Calculated properties

HSE06+D3 predicts that WSe2 [P-6m2] has a theoretical E$_g$ of 1.70 eV. Experiment gives WSe2 (P-6m2) an optical gap of 1.74 eV (film, 1 layer, 12 K, micro-photoluminescence).
HSE predicts that LiIn$_2$AsSe$_2$ [I$\bar{4}$m2] has a theoretical E$_g$ of 1.42 eV.
r²SCAN predicts that Mg$_4$Al$_2$Te$_7$ [C2] has a theoretical E$_g$ of 2.69 eV.
HSE predicts that CaCo$_2$MnO$_6$ [Cm] has a theoretical E$_g$ of 3.86 eV.
an optimally tuned hybrid with spin-orbit coupling predicts that YScH$_2$O$_2$ [P$\bar{4}$m2] has a theoretical E$_g$ of 5.12 eV.
r²SCAN predicts that CsFe4Te4 [Imm2] has a theoretical E$_g$ of 0.36 eV.
HSE gives MgHfV2N4 [P-3m1] a theoretical E$_g$ of 0.28 eV.
HSE predicts that SrLaZrTaO$_4$N$_2$ [P2$_1$] has a theoretical E$_g$ of 3.05 eV.
HSE predicts that In4Sn(PF6)4Cl2 [C2] has a theoretical E$_g$ of 4.98 eV.
HSE gives gamma-FeO(OH) [Cmc2$_1$] a theoretical E$_g$ of 3.39 eV.
G0W0@HSE06 with spin-orbit coupling gives Ba$_2$Ge [Fm$\bar{3}$m] (start: HSE06) a theoretical E$_g$ of 0.54 eV.
r²SCAN gives Pd$_6$Ag$_5$Zn [P4/mmm] a theoretical E$_g$ of 0.00 eV.
r²SCAN gives LiGe [Cmcm] a theoretical E$_g$ of 0.00 eV.
HSEsol predicts that CaHfO$_2$ [R3m] has a theoretical E$_g$ of 0.77 eV.
HSE gives CdS [P4/nmm] a theoretical E$_g$ of 2.03 eV. In experiments on CdS (wurtzite, P63mc), the band gap is 2.41 eV (300 K).
HSE gives MgSiTeO6 [P312] a theoretical E$_g$ of 5.37 eV.
GW (G0W0@r2SCAN) gives LiBO$_2$ [Pna2$_1$] a theoretical E$_g$ of 11.60 eV. Experimentally, LiBO2 (P21/c) has an optical gap of 7.56 eV (vacuum-UV transmission cutoff).
DD-RSH-CAM with spin-orbit coupling gives Na$_2$BeSe$_2$ [Ibam] a theoretical E$_g$ of 4.77 eV.
DD-r2SCANH with spin-orbit coupling predicts that delafossite CuAlO2 [R-3m] has a theoretical E$_g$ of 3.92 eV.
HSE06 with spin-orbit coupling gives PtSnSe [Pca2$_1$] a theoretical E$_g$ of 0.71 eV.
HSE gives Ca$_3$Co$_2$O$_6$ [R$\bar{3}$c] a theoretical E$_g$ of 2.43 eV. Measurements on Ca3Co2O6 (R-3c) find a band gap of 1.35 eV (film, UV-visible absorption).
r2SCAN+rVV10 predicts that GaAlGe$_2$Si$_4$Te$_2$ [R3m] has a theoretical E$_g$ of 0.82 eV.
r²SCAN predicts that LaOBr [P4/nmm] has a theoretical E$_g$ of 4.29 eV. Experiment gives it an optical gap of 5.35 eV (powder, diffuse reflectance edge).
HSE gives Cs$_6$K$_4$Pd$_3$Pt$_2$C$_{10}$ [Cm] a theoretical E$_g$ of 2.20 eV.
HSE predicts that RbPrZnS$_3$ [Pnma] (remark: 4f levels left out) has a theoretical E$_g$ of 2.21 eV.
HSE predicts that (OF$_3$)(PF$_6$) [R3] has a theoretical E$_g$ of 2.95 eV.
HSE gives Sr$_3$ScAs$_3$ [Cmce] a theoretical E$_g$ of 1.95 eV.
HSE predicts that ZnSe [P4/nmm] has a theoretical E$_g$ of 2.66 eV. Measurements on ZnSe (cubic, F-43m) find a band gap of 2.6 eV.
HSE predicts that YAgS$_2$ [P3m1] has a theoretical E$_g$ of 3.14 eV.
HSE predicts that Ba$_2$SrTeO$_6$ [C2/m] has a theoretical E$_g$ of 5.35 eV.
r2SCAN+rVV10 predicts that AlSbTe [Pnma] has a theoretical E$_g$ of 1.30 eV.
HSE gives ThSiH2 [P3m1] a theoretical E$_g$ of 0.00 eV.